[r2SCAN meta-GGA] GaMg2CaN3 (Cm): E_f = -0.80 eV atom⁻¹
[r2SCAN meta-GGA] Mo5Re2Os (Pmm2): E_f = 0.01 eV atom⁻¹
[r2SCAN meta-GGA] BeO (Pbca): E_f = -2.96 eV atom⁻¹ [measured: BeO (hexagonal, P63mc): formation enthalpy = -610.9 kJ/mol (293 K)]
[r2SCAN meta-GGA] Al3Sc (I4/mmm): E_f = -0.43 eV atom⁻¹ [measured: Al3Sc (L12 ordered cubic, Pm-3m): formation enthalpy = -174 kJ/mol (300 K)]
[r2SCAN meta-GGA] Ti3N2H (R3m): E_f = -1.52 eV atom⁻¹
[r2SCAN+rVV10] Cs3Ta3O12B2 (P31m): E_f = -2.85 eV atom⁻¹
[r2SCAN meta-GGA] CuSrK2 (Cmcm): E_f = 0.02 eV atom⁻¹
[r2SCAN meta-GGA] AgSn3SbTe5 (R3m): E_f = -0.19 eV atom⁻¹
[r2SCAN meta-GGA] SnPbK2O3 (P21): E_f = -1.49 eV atom⁻¹
[DFT (PBEsol)] Sn5Ca2Sb (P4/mmm): E_f = -0.45 eV atom⁻¹
[DFT (PBEsol)] CdMgCa (Imma): E_f = -0.26 eV atom⁻¹
[r2SCAN meta-GGA] BaPd3In2 (P6mm): E_f = -0.71 eV atom⁻¹
[DFT (PBEsol)] ordered Cs0.5K0.5LaO2 (C2/m): E_f = -2.64 eV atom⁻¹
[r2SCAN+rVV10] NbBiO2Cl4 (Pm): E_f = -1.63 eV atom⁻¹
[r2SCAN meta-GGA] PdRhLi3 (R-3m): E_f = -0.25 eV atom⁻¹
[r2SCAN meta-GGA] HgLaTe (P4/nmm): E_f = -1.20 eV atom⁻¹